{"compound": "Sc4TiNi5(112) surface", "space_group": "P4/mmm", "system": "spin-paired calculation", "method": "DFT-r2SCAN", "work function [eV]": 3.40}
{"compound": "SrAl2Se4", "space_group": "Cccm", "method": "HSE06, with r2SCAN's spin-orbit correction", "calculated band gap in the photodiode [eV]": 4.06}
{"compound": "rocksalt CaTe", "space_group": "Fm-3m", "system": "temperature: 300", "method": "DFT-r2SCAN", "lattice thermal conductivity along c at 300 K by the Boltzmann equation in r2SCAN [W/(m K)]": 10.03}
{"compound": "Mn4FeGe", "space_group": "Cmmm", "method": "r2SCAN, for the best-conducting or the mean polarisation", "remark": "above a zero of ε1 at 0.51 eV that is too damped to count", "energy of the lowest plasmon for the best-conducting or the mean polarisation [eV]": 15.67}
{"compound": "β-CdP2", "method": "r2SCAN+rVV10", "volume [Å³ per atom]": 23.0, "expt.": "volume = 23.04 Å³/atom (diffraction)"}
{"compound": "Co5Ru3", "space_group": "Cmmm", "method": "DFT-r2SCAN", "calculated band gap [eV]": 0.00}
{"compound": "Al5As3S3", "space_group": "Cm", "method": "HSEsol", "calculated band gap [eV]": 2.32}
{"compound": "MgGa2Te2Se2", "space_group": "C2", "method": "DFT-r2SCAN", "lattice thermal conductivity in its best direction at 300 K by the Boltzmann equation in r2SCAN [W/(m K)]": 6.07}